Within DFT-PBEsol, substitutional cadmium on the magnesium site in Co4Mg3Si4 [#217] (1 out of 12) is found to have a substitutional energy of 0.8 eV. A neutral magnesium vacancy in Zn3CoMg2 [#166] (24-atom cell, μ_i = μ_i(pure element)) was studied in BEEF-vdW, where its energy of formation equals 1.6 eV. B2 HfRu [Pm-3m] was studied in DFT-r2SCAN, where its average volume per atom equals 17 Å³ per atom. In the lab, it shows a volume of 16.77 Å³/atom (diffraction). Within PET-MAD-S 1.6 (machine-learned potential), a neutral gallium vacancy in GaAuCa2 [#225] (32-atom cell, μ_i = μ_i(pure element)) is found to have an energy of formation of 0.4 eV. Substitutional nickel on the platinum site in ZnCuPtTa [#216] (1 out of 8) was studied in DFT-r2SCAN, where its substitutional energy equals 1.0 eV. The (010) surface of NiNaO2 [#14] (7.5 Å thick) was studied in DFT-r2SCAN, where its WF equals 3.8 eV. A neutral As-on-In antisite (site 1 of 3) in In5As3Sb2 [C2/m] (30-atom cell) was studied in DFT-r2SCAN, where its mean radial displacement of the defect's first coordination shell (positive outward) equals -0.072 angstrom and its greatest distance moved by any host atom equals 0.287 angstrom. Within HSE03, the (11-20) surface of KPbBi [P63mc] (9.3 Å film) is found to have a theoretical bandgap of 0.0 eV. TaV3O10 [P1] was studied in DFT-r2SCAN (remark: doubtful), where its average electron effective mass equals 3.29 m₀. Substitutional gallium on the beryllium site in ZnBe3Te4 [#215] (1 out of 12) was studied in SOGGA, where its total spin moment per cell equals 0.925 μB and its maximum local spin moment equals 0.206 μB. Within DFT-r2SCAN, substitutional phosphorus on the nitrogen site in anti-ReO3-type Na3N (1 out of 8) is found to have a density of states within about 0.4 eV of the Fermi energy of 0.569 states/eV per atom. Within r2SCAN+D3(BJ)-ATM, the (100) surface of LiBaGaP2 [C2/m] (5.4 Å film) is found to have an electron affinity (EA) of 2.5 eV. Within r2SCAN+D3(BJ)-ATM, a neutral gallium vacancy (site 2 of 2) in ordered In0.5Ga0.5N [#9] (32-atom cell, μ_i = μ_i(pure element)) is found to have an energy of formation of 7.5 eV. Within DFT-PBEsol, the (110) surface of ZnSrBaP2 [#36] (8.2 Å thick) is found to have an electron affinity (EA) of 1.7 eV. A neutral iridium-on-indium antisite in InIr2Sr2Si [#99] (24-atom simulation cell) was studied in rMGGAC (remark: doubtful: the average over energy may be far from the value at the Fermi level itself, and can even change the other way), where its density of states within about 0.4 eV of the Fermi energy equals 0.402 states/eV per atom. Within DFT-PBEsol, substitutional gallium on the mercury site in HgTlAsS3 [#64] (1 out of 4) is found to have a lattice constant b of 9.025 angstrom and a c-axis length of 15.93 angstrom.